Calculated properties

[DFT (r2SCAN)] PtZnSb (space group F-43m, cubic): volumetric mass density = 10.69 g/cm³, average distance from each atom to its closest neighbor = 2.682 Å, lattice parameter a = 6.193 Å, avg. NN distance at the Zn site (4 neighbors) = 2.682 Å
[DFT (r2SCAN)] tetragonal IrTi: volumetric mass density = 13.41 g/cm³, average distance from each atom to its closest neighbor = 2.703 Å, lattice parameter a = 2.920 Å, unit-cell parameter c = 3.489 Å, min. NN distance for Ir = 2.703 Å; vs experimental value: a = 2.948, c = 3.499 Å (diffraction)
[DFT-PBEsol] WPb2O5 (space group C2/c, monoclinic): volumetric mass density = 9.546 g/cm³, average distance from each atom to its closest neighbor = 2.040 Å, lattice parameter a = 11.05 Å, length of lattice vector b = 5.898 Å, unit-cell parameter c = 7.749 Å, lattice angle β of the conventional cell = 110.9 °; vs experimental value: a = 14.1, b = 5.858, c = 12.688 Å (single crystal, 297 K, single-crystal X-ray diffraction, on the paper's own axes)
[DFT (r2SCAN)] PtZrGe (space group P6_3mc, hexagonal): volumetric mass density = 11.05 g/cm³, average distance from each atom to its closest neighbor = 2.628 Å, lattice parameter a = 4.297 Å, unit-cell parameter c = 6.743 Å, min. NN distance for Pt = 2.576 Å
[DFT-PBEsol] Al6GaSb3As4 (space group C2/m, monoclinic): volumetric mass density = 5.245 g/cm³, average distance from each atom to its closest neighbor = 2.627 Å, lattice parameter a = 12.75 Å, length of lattice vector b = 3.765 Å, unit-cell parameter c = 11.84 Å, lattice angle β of the conventional cell = 92.53 °
[DFT (r2SCAN)] K4Br2IClF4 (space group Amm2, orthorhombic): volumetric mass density = 3.146 g/cm³, average distance from each atom to its closest neighbor = 2.487 Å, lattice parameter a = 5.438 Å, length of lattice vector b = 5.452 Å, unit-cell parameter c = 19.75 Å, avg. NN distance at the K site (5 neighbors) = 2.710 Å
[DFT-PBEsol] YGdAl4 (space group F-43m): volumetric mass density = 4.920 g/cm³, average distance from each atom to its closest neighbor = 2.923 Å, lattice parameter a = 7.819 Å, avg. NN distance at the Gd site (16 neighbors) = 3.278 Å
[DFT-PBEsol] ZnHf5 (space group P-62m, hexagonal): volumetric mass density = 13.06 g/cm³, average distance from each atom to its closest neighbor = 3.009 Å, lattice parameter a = 5.325 Å, unit-cell parameter c = 4.960 Å, avg. NN distance at the Hf site (12 neighbors) = 3.066 Å
[DFT (r2SCAN)] Pt6AuMn (space group Fm-3m) (remark: not the ground state): volumetric mass density = 19.10 g/cm³, average distance from each atom to its closest neighbor = 2.796 Å, lattice parameter a = 7.909 Å, avg. NN distance at the Mn site (12 neighbors) = 2.796 Å
[DFT-PBEsol] ordered Mg0.5Zn0.5O (space group C2/c, monoclinic): volumetric mass density = 4.762 g/cm³, average distance from each atom to its closest neighbor = 1.888 Å, lattice parameter a = 11.16 Å, length of lattice vector b = 3.038 Å, unit-cell parameter c = 5.387 Å, lattice angle β of the conventional cell = 111.7 °
[hybrid DFT (HSE06)] Cr3Rb3Se2S4 (space group P1, triclinic): volumetric mass density = 4.257 g/cm³, average distance from each atom to its closest neighbor = 2.667 Å, lattice parameter a = 6.452 Å, length of lattice vector b = 6.455 Å, unit-cell parameter c = 7.855 Å, average nearest-neighbor distance around Se (CN = 3) = 2.570 Å
[DFT-PBEsol] Ti2RuBe (space group P4/mmm, tetragonal): volumetric mass density = 6.341 g/cm³, average distance from each atom to its closest neighbor = 2.597 Å, average nearest-neighbor distance around Be (CN = 8) = 2.597 Å, average nearest-neighbor distance around Ru (CN = 8) = 2.597 Å